Computed values

With r2SCAN+D4, we obtain for As3BGaIn4P3 in Cm, monoclinic (remark: doubtful: it includes the strain energy of another functional's geometry) an energy relative to the composition-weighted average of In4Ga2P3As3 and In4B2P3As3 in their Cm forms of 5.574 meV/atom.
Calculations on CdMgS4Zn2 in P3m1, trigonal with PET-OMat-S (machine-learned potential) yield a mean atomic volume of 22 Å³/atom.
Calculations on 2H-WSSe in P63mc with HSE06@PBE yield a calculated bandgap of 1.4 eV. When WSSe (P3m1) is measured, the optical gap is 1.89 eV (film, 1 layer, 4 K, reflectance contrast and photoluminescence).
Calculations on a (100)-oriented surface of LaO8Si2Ta in I-4m2, tetragonal (d_slab = 10.3 Å) with PBEsol yield a surface energy σ of 0.5 J m⁻².
Calculations on V_In (q = 0) in Cu2GaInO4 in P-3m1, trigonal (supercell size: 32 atoms) with PBE yield a total spin moment per cell of 3 μB and a maximum spin magnetic moment on a single atom of 0.217 μB.
Calculations on a (100)-oriented surface of CaMnSi in P4/nmm, tetragonal (d_slab = 3.9 Å) with LDA yield a WF of 2.9 eV.
With LDA, we obtain for V_Hf (q = 0) (site 3 of 3) in C6Hf5Nb in P-3m1, trigonal (supercell size: 48 atoms) an average DOS within approximately ±0.4 eV of the Fermi level of 0.227 states/eV per atom.
With PBEsol, we obtain for InGaAsBi in R3m (remark: doubtful) a second-order elastic constant C44 of 20.38 GPa, a polycrystalline Poisson's ratio ν (Hill average) of 0.308, a longitudinal wave velocity of the polycrystalline aggregate of 3.407 km/s, an aggregate shear-wave velocity VS of 1.796 km/s and a Debye temperature (elastic) of 192.8 K.
With PBE, we obtain for Al3La2O9Y in P-3m1, trigonal a density of 6.066 g/cm^3, an average nearest-neighbor distance of 2.040 angstrom, a lattice parameter a of 5.347 angstrom, a unit-cell edge length c of 6.541 angstrom, an average distance from La to its 12 nearest neighbors of 2.681 angstrom and an average distance from Y to its 12 nearest neighbors of 2.655 angstrom.
Calculations on V_S (q = 0) (site 4 of 4) in Mo3ReS8 in Pmm2, orthorhombic (supercell size: 24 atoms, reference: pure elements) with TPSS (remark: doubtful: it includes the strain energy of another functional's geometry) yield an energy of formation of 1.6 eV.
Calculations on a sheet of PtSSe with PBEsol (remark: doubtful) yield an electron affinity of 4.1 eV.
Calculations on MoO12W3 in Pmm2, orthorhombic with PBE yield a lattice parameter a of 5.348 angstrom, a b lattice parameter of 10.70 angstrom and a unit-cell edge length c of 4.020 angstrom.